First-principles data

DFT-r2SCAN predicts that Fe5B2 [Cmmm] (remark: another defect is cheaper) has an energy of the cheapest swap of two unlike atoms of 3.70 eV. a learned potential, harmonic, on a structure that the potential relaxed and DFT didn't gives LiNbO3-type MgSnO3 a lowest optical phonon at Γ (negative if imaginary) by a learned potential of 201 cm⁻¹, a highest phonon at Γ without the LO shift by a learned potential of 733 cm⁻¹, a lowest phonon among the waves that double the cell (negative if imaginary) by a learned potential of 122 cm⁻¹, a most imaginary phonon (negative, or 0 if there is none) by a learned potential of 0 cm⁻¹, a top of the phonon spectrum by a learned potential of 795 cm⁻¹ and a mean phonon frequency by a learned potential of 398 cm⁻¹. r2SCAN+rVV10 gives K2Ag2GeS4 [Fddd] a volume of 24.2 Å³/atom. In the lab, K2Ag2GeS4 (C2/c) shows a volume of 24.66 Å³/atom (diffraction). DFT-r2SCAN gives ZnGeO3 [C2/c] (face: (1 0 0)) a surface energy of the lowest termination of (100) of 1.21 J/m². r2SCAN+rVV10 predicts that D019 WIr3 has a net moment of 0.00 μB/atom. the study of a defect (r2SCAN+rVV10, against HSE06's band edges) gives Zn substituting for Si in Ag2CdSiTeSe3 [Cm] a defect's formation energy in mid-gap, under the growth that favours it of 1.00 eV. DFT-r2SCAN predicts that the (010) surface of Ce2NiRu [P21/c] (no spin) has a work function of 3.12 eV. DFT (LDA) predicts that Ti2MoPb [P4/mmm] has a net moment of 0.00 μB/atom. DD-r2SCANH with spin-orbit coupling gives SrSeO3 [Pnma] a theoretical band gap of 6.78 eV. r2SCAN+rVV10 predicts that NbSeS [R3m] has a net moment of 0.00 μB/atom. DFT-r2SCAN gives BeGeN2 [Pca21] a theoretical least direct gap of 3.42 eV. Experiment gives BeGeN2 (Pmc21) a band gap of 4.9 eV (powder, diffuse reflectance). an optimally tuned hybrid (PBE-based) predicts that NbSbO4 [P-1] has a tuned share of exact exchange at short range of 21.2 % and a spread of the Wannier function that it's tuned on of 1.18 Å². r2SCAN+rVV10 gives MgTi4Co5 [R-3m] a theoretical band gap of 0.00 eV. DFT-r2SCAN gives Mg8V5O16 [P1] a net moment of 0.03 μB/atom. revTPSS predicts that Ca2Pd9As3 [C2/c] has an energy of formation of -0.59 eV/atom. HSE06+D3 gives CdGa4Sb4S [R3m] a theoretical band gap of 0.87 eV. DFT-r2SCAN predicts that the UPt2Zn4(100) surface [P42/mnm] has a surface energy of 1.26 J/m2. the study of a defect (r2SCAN, against HSE06's band edges) predicts that interstitial Co in BaMgO2 [P3121] has a defect's formation energy in mid-gap, under the growth that favours it of 2.15 eV and an interstitial's formation energy in mid-gap, from its element of 2.15 eV. DFT-r2SCAN gives TaNb4B6 [Cmmm] a volume of 10.8 Å³/atom. DD-RSH-CAM with spin-orbit coupling gives Zn2PN3 [Cmc21] a theoretical band gap of 5.00 eV. In experiments on it, the band gap is 4.2 eV (powder, N K-edge X-ray emission and absorption spectroscopy). DFT-r2SCAN gives the (100) surface of LuCoO3 perovskite [Pnma] (no spin) a surface energy of 1.92 J/m2. r2SCAN+rVV10 predicts that SmPO4 [P6422] has a volume of 14.9 Å³/atom. As measured, SmPO4 (P21/c) has a volume of 11.85 Å³/atom (diffraction). r2SCAN+rVV10 gives full-Heusler Sr2AuBi an energy of the cheapest swap of two unlike atoms of 1.51 eV. DFT-r2SCAN gives rock-salt TiB [Fm-3m] an energy of formation of -0.37 eV/atom. As measured, TiB (orthorhombic, Pnma) has a formation enthalpy of -160.2 kJ/mol (298 K).